Simulation summary

According to MACE-MPA-0 (machine-learned potential), Cr2B [I4/mcm] (+1% biaxial strain in the (001) plane) has a mean atomic volume of 9.5 A^3/atom. Experimentally, unstrained Cr2B (I4/mcm) has a volume of 9.67 Å³/atom (diffraction). According to CAM-B3LYP, LuNi2TaO6 [R3] has a theoretical minimum direct energy gap of 8.029 eV, a G_VRH of 82.98 GPa, a Hill-averaged Young's modulus of 216.2 GPa, an elastic stiffness c11 of 300.9 GPa, an elastic stiffness c12 of 141.2 GPa and an elastic stiffness c13 of 123.3 GPa. At the r2SCAN level, AlN5Sc4 [R-3m] shows an enthalpy of formation of -2.02 eV/atom. According to HSE06+D3(BJ), PNO2F6 [C2/m] has a theoretical bandgap of 5.65 eV. According to r2SCAN+SOC, VSn2PtTe8 [P-3m1] has a theoretical bandgap of 0.00 eV. According to TM, NaN3 [C2/m] has a theoretical minimum direct energy gap of 4.630 eV. At the PET-OMat-S (machine-learned potential) level, MnPd6Ta [P4/mmm] shows a lowest ω_opt(Γ) (< 0 if imaginary) of 103.7 cm^-1. At the r2SCAN+D3(BJ) level, thiourea (CH4N2S) phase VI [Pnma] (at a pressure of 3 GPa) shows a lattice constant a of 6.634 Å, a lattice parameter b of 24.17 Å, a unit-cell edge length c of 5.391 Å, a crystal density of 1.755 g/cm3, a mean nearest-neighbor separation of 1.140 Å and a shortest N–neighbor distance in the first coordination shell of 1.011 Å. According to PBEsol, CoIrRu [P3m1] has an enthalpy of formation of 0.03 eV/atom. According to PET-OMat-S (machine-learned potential), Ag5Hf4Zr [P4/mmm] has a G_VRH of 22.87 GPa, a Hill-averaged Young's modulus of 63.97 GPa, an elastic stiffness c11 of 110.5 GPa, an elastic stiffness c12 of 102.7 GPa, an elastic stiffness c13 of 93.47 GPa and an elastic stiffness c33 of 154.2 GPa. At the r2SCAN level, Cs2F6Re [P-3m1] (+1.5% (0001) biaxial strain) shows a lattice strain Δd/d_0 of the (0001) planes of -1.551 %. At the HSE06+D3(BJ) level, CdI2-type SiS2 [P-3m1] shows a reflectance (589 nm) of 20.97 %, a n at 589 nm of 2.690, an optical constant k at λ = 589 nm of 0.000, a n at 193 nm of 3.527 and an optical constant k at λ = 193 nm of 1.423.